| Formula | Symmetry | Case | Theory | Remark | Calculated E_gap [eV] | measured |
|---|---|---|---|---|---|---|
| K4Cd4As2BiSb | I4mm | - | mBJ | - | 0.82 | - |
| In3Ga4P4As3 | R3m, no. 160 | -4.5% biaxial strain in the (0001) plane, other dimensions held | HSE06 | - | 1.19 | - |
| Ag2S3 | Fdd2, no. 43 | - | HSE06 | - | 1.95 | - |
| La3TiAl2O9 | P-3m1, no. 164 | - | PBEsol | - | 0.00 | - |
| HfPd5Al4 | P4/mmm | - | LDA (VWN) | - | 0.00 | - |
| Li2HgSnS2Te2 | C2, no. 5 | - | PBEsol | - | 1.04 | - |
| C4H8N2S2 | C2/c, no. 15 | at 4 GPa | r2SCAN+D3(BJ) | - | 3.64 | - |
| Ba2HgSbBi | Cmc21, no. 36 | +0.75% biaxial strain in the (001) plane | PBEsol+D3 | - | 0.00 | - |
| Cu3Fe2Co | Pm, no. 6 | at 2 GPa | r2SCAN | - | 0.00 | - |
| BaSr2Mg3O6 | C2 | +4.5% shear strain between [100] and [010] | HSE12s | - | 4.86 | - |
| Ga2O3 | Pbcn, no. 60 | - | r2SCAN | - | 3.16 | Ga2O3 (β, monoclinic): band gap 4.6 eV (direct, approximate) |
| ZrPt7 | Fm-3m | -3% uniaxial strain along [111] | v2-sregTM | - | 0.00 | - |
| MgGaF5 | C2/c | -1.2% biaxial strain in the (100) plane | GW (G₀W₀@HSE06) | - | 10.68 | - |
| Ba3NiO4 | R-3c, no. 167 | - | r2SCAN | - | 1.10 | - |
| Co3GaAl2 | I4/mmm, no. 139 | I4/mmm order with 67% unlike pairs | N12 | - | 0.00 | - |
| YSc2Ge4 | Immm, no. 71 | - | HISS+SOC | - | 0.00 | - |
| WAs | Pnma, no. 62 | +3% biaxial strain in the (001) plane | HSE06 | - | 0.00 | - |
| HfFe5 | F-43m, no. 216 | +2% biaxial strain in the (001) plane, other dimensions held | LDA | - | 0.00 | - |
| layered LiCrO2 | R-3m | spins alternating (11-20) planes | PBEsol | - | 1.21 | - |
| C20H10N2 | P-1, no. 2 | - | TASK | - | 1.17 | - |
| Nb5MoSi2 | P-4m2 | - | PBEsol | - | 0.00 | - |
| C4H10Cl2N10Zn | C2/c, no. 15 | at 16 GPa | LDA | - | 3.99 | - |
| CsTlRuCl6 | F-43m, no. 216 | - | r2SCAN | - | 0.00 | - |
| enargite-type Cu3PSe4 | - | -3% biaxial strain in the (001) plane | HSE06 | - | 1.19 | Cu3PSe4 (Pmn21): optical gap 1.4 eV (at room temperature, by diffuse reflectance, on a powder) |
| RbKOsO2F4 | Cm, no. 8 | at 12 GPa | HSE06 | - | 3.17 | - |
| Pd3SeS5 | R3, no. 146 | - | M06-SX | - | 0.00 | - |
| MgPb3Sn2S6 | P3m1, no. 156 | -1.5% biaxial strain in the (0001) plane | PBE0 | doubtful: the step to a band edge, which was taken from another method's bands, may not hold here | 0.58 | - |
| Mg5CuNi2O8 | P4/mmm, no. 123 | - | AM05 | - | 0.00 | - |
| Ta2Ni5Pd5 | Pmmm, no. 47 | -1% uniaxial strain along [010] | r2SCAN | - | 0.00 | - |
| W2TiVO8 | Cmmm, no. 65 | - | LDA+U | not the ground state | 0.00 | - |
| MnCoNi14 | Amm2, no. 38 | -3.6% uniaxial strain along [010] | HSE06 | - | 0.00 | - |
| A15 V3Ge | - | +3.6% shear strain between [110] and [001] | r2SCAN+D3(BJ)-ATM | - | 0.00 | unstrained V3Ge (A15, Pm-3n): band gap 0 eV (a metal, no gap) |